First-principles data

Br (Cmce), at 2 GPa; r2SCANh; calculated band gap Eg 2.50 eV
Be8HfTa3 (Fmmm, #69); HSE06; density of states within about 0.4 eV of the Fermi energy 0.268 states/eV per atom
Ru7GeSi6 (P4/mmm); vdW-DF2 (remark: doubtful: it includes the strain energy of another functional's geometry); formation energy -0.10 eV/atom
RbKHfCl6 (I-4, #82); PBEsol; compression modulus 11 GPa
Cs4HgP2 (R-3m, #166); PET-OMAD-S (machine-learned potential); c44 4.45 GPa; Poisson's ratio (Voigt–Reuss–Hill average) 0.316; longitudinal wave velocity of the polycrystalline aggregate 2.295 km/s; aggregate shear-wave velocity VS 1.190 km/s; ΘD (elastic) 113.3 K
RbCr5S8 (C2/m), +1% biaxial strain in the (001) plane; r2SCAN; lattice constant a 18.19 Å; lattice constant b 3.534 Å; c-axis lattice parameter 8.722 Å; D_calc 3.699 g/cm3; mean distance to the closest neighbouring atom 2.452 Å; minimum distance from S to its nearest neighbors 2.360 Å; vs experiment: RbCr5S8 (C2/m): a = 17.835, b = 3.452, c = 8.654 Å (diffraction, on the paper's own axes)
Ca3YPt4 (I4/mmm, #139); r2SCAN; cell volume per atom 20.9 A^3/atom
Fe2PtNi9 (P4/mmm, #123); PBEsol+DMFT; calculated band gap Eg 0.00 eV
LaAgTiO4 (P4/nmm, #129), under 9 GPa pressure; HSE06; volume change -5.971 %
YLuO3 (Pnma, #62), +3% equibiaxial strain in (100); MACE-MPA-0 (machine-learned potential); elastic strain energy 18.39 meV per atom; ⟨σ∥⟩ (tension positive) 6.943 GPa
YNb2Al4 (I4/mmm, #139); HSEsol; compression modulus 127 GPa
Zn2OCl2 (Fddd, #70); r2SCAN; electron band mass 0.32 m₀
InGaMgO4 (R3m, #160), +0.8% equibiaxial strain in (0001); r2SCAN; calculated smallest direct gap 2.790 eV
AgNCO (Pm, #6), Pm atomic arrangement with 100% mixed pairs; HSE06+D3(BJ); calculated band gap Eg 3.69 eV
Mg2Nb2O7 (C2/m, #12); PBEsol; directional harmonic mean hole mass ⟨1/mh*⟩⁻¹ 1.527 m₀; median energy of optical excitations 7.767 eV
RaAgSF (P4/nmm, #129), under uniaxial strain of +1.5% in the [001] direction; HSE06; calculated smallest direct gap 2.256 eV; directional harmonic mean hole mass ⟨1/mh*⟩⁻¹ 0.806 m₀; elastic strain energy 0.605 meV per atom; axial stress under uniaxial loading (tensile positive) 0.640 GPa